gallium aluminum nitride Ga<sub>2</sub>AlN<sub>3</sub> (P3m1), -1.5% biaxial strain in the (0001) plane
functional: GGA-PBEsol
average volume per atom: 10.8 Å³/atom

beta-CuBr (P63mc)
functional: SevenNet-l3i5+D3(BJ) (machine-learned potential)
average volume per atom: 22.0 Å³/atom
experiment: volume 23.77 Å³/atom (diffraction)

NiCu intermetallic (P-6m2), -2% biaxial strain in the (0001) plane
functional: PET-OMat-S (machine-learned potential)
average volume per atom: 10.9 Å³/atom

tin silicide Sn<sub>9</sub>Si<sub>7</sub> (Cm), +1.2% biaxial strain in the (001) plane
functional: MACE-MPA-0+D3(BJ) (machine-learned potential)
average volume per atom: 27.7 Å³/atom

CoCd intermetallic (P-6m2)
functional: GGA-PBEsol
average volume per atom: 14.7 Å³/atom

cobalt thallium iron oxide CoTlFeO<sub>4</sub> (Pnma)
functional: PBE+U
average volume per atom: 12.4 Å³/atom

lanthanum palladium boride LaPd<sub>3</sub>B (Pm-3m), at 16 GPa
functional: GGA-PBEsol
average volume per atom: 15.0 Å³/atom
experiment: LaPd3B (Pm-3m) at ambient pressure: volume 15.13 Å³/atom (diffraction)

titanium tin sulfide TiSn<sub>4</sub>S<sub>10</sub> (P-3m1)
functional: MACE-MPA-0+D3(BJ) (machine-learned potential)
average volume per atom: 21.5 Å³/atom

calcite-type FeBO3 (R-3c)
functional: MACE-MPA-0 (machine-learned potential)
remark: not the ground state
average volume per atom: 9.3 Å³/atom
experiment: volume 8.95 Å³/atom (diffraction)

Ru<sub>5</sub>Ir intermetallic (R32)
functional: vdW-DF-C09
average volume per atom: 13.5 Å³/atom

In<sub>4</sub>Al<sub>2</sub>B<sub>2</sub>Sb<sub>3</sub>As<sub>5</sub> (Pm)
functional: r²SCAN
average volume per atom: 25.1 Å³/atom

lead hafnium titanium oxide Pb<sub>2</sub>HfTiO<sub>6</sub> (P4mm), -0.8% biaxial strain in the (110) plane
functional: GGA-PBEsol
average volume per atom: 13.1 Å³/atom

Ti<sub>2</sub>GeO<sub>6</sub> (C2)
functional: WC
average volume per atom: 17.2 Å³/atom

AlB<sub>3</sub>N<sub>4</sub> (Imm2), at 2 GPa
functional: PET-OMat-S+D3(BJ) (machine-learned potential)
average volume per atom: 9.9 Å³/atom

Hg<sub>6</sub>SSe<sub>2</sub>Te<sub>3</sub> (P3m1)
functional: Stillinger-Weber (force field)
average volume per atom: 30.2 Å³/atom

cesium scandium silver chloride Cs<sub>2</sub>ScAgCl<sub>6</sub> (I4/mmm)
functional: GGA-PBEsol
average volume per atom: 27.5 Å³/atom

low quartz (SiO<sub>2</sub>), +1.2% biaxial strain in the (10-10) plane
functional: PET-MAD-S 1.6 (machine-learned potential)
average volume per atom: 12.9 Å³/atom
experiment: unstrained SiO2 (P3221): volume 12.55 Å³/atom (diffraction)

strontium tin titanium oxide SrSnTi<sub>2</sub>O<sub>6</sub> (P4/mmm)
functional: SevenNet-l3i5 (machine-learned potential)
average volume per atom: 12.3 Å³/atom

InGaO3 (R32), -1.2% biaxial strain in the (0001) plane
functional: GGA-PBE
average volume per atom: 11.5 Å³/atom
experiment: unstrained InGaO3 (P63/mmc): volume 11.42 Å³/atom (diffraction)

I-AuBr, -1% biaxial strain in the (110) plane
functional: PBE+D3(BJ)
average volume per atom: 28.0 Å³/atom
experiment: unstrained AuBr (I41/amd): volume 27.85 Å³/atom (diffraction)

magnesium cadmium cobalt oxide Mg<sub>4</sub>CdCoO<sub>6</sub> (P-3m1)
functional: GGA-PBEsol
average volume per atom: 9.9 Å³/atom

CuZr intermetallic (Cmcm)
functional: DFT-LDA
average volume per atom: 16.4 Å³/atom

Sn3Ge4SeTe6 (Cm)
functional: r²SCAN
average volume per atom: 29.5 Å³/atom

BN (F-43m), -1.2% uniaxial strain along [110]
functional: GGA-PBE
average volume per atom: 5.9 Å³/atom
experiment: unstrained BN (F-43m): volume 5.91 Å³/atom (diffraction)

Cd4S2SeTe (Cm), -1% biaxial strain in the (001) plane
functional: PET-OMat-S (machine-learned potential)
average volume per atom: 29.2 Å³/atom

hafnium tungsten oxide HfWO<sub>4</sub> (Pmn2<sub>1</sub>), +1.2% biaxial strain in the (001) plane
functional: PET-OMat-S (machine-learned potential)
remark: doubtful: it relaxed to a cell whose proportions differ from the given one's by over 8%
average volume per atom: 12.6 Å³/atom

In5PAs3Sb (Cm)
functional: PBE+D3(BJ)
average volume per atom: 29.4 Å³/atom

In3AlNSb3 (Pmm2), +0.5% biaxial strain in the (001) plane
functional: GGA-PBE
average volume per atom: 28.9 Å³/atom

PtNi<sub>2</sub>TeO<sub>6</sub> (R3), -1.6% uniaxial strain along [11-20]
functional: MACE-MPA-0 (machine-learned potential)
average volume per atom: 11.8 Å³/atom

RuCoNiAl<sub>3</sub> intermetallic (P3m1)
functional: GGA-PBE
average volume per atom: 12.4 Å³/atom

CaHfO<sub>2</sub>F<sub>2</sub> (R3m)
functional: WC
average volume per atom: 12.1 Å³/atom

SrZrO3 (R3m)
functional: PET-MAD-S 1.6+D3(BJ) (machine-learned potential)
average volume per atom: 14.2 Å³/atom
experiment: SrZrO3 (Pnma): volume 13.79 Å³/atom (diffraction)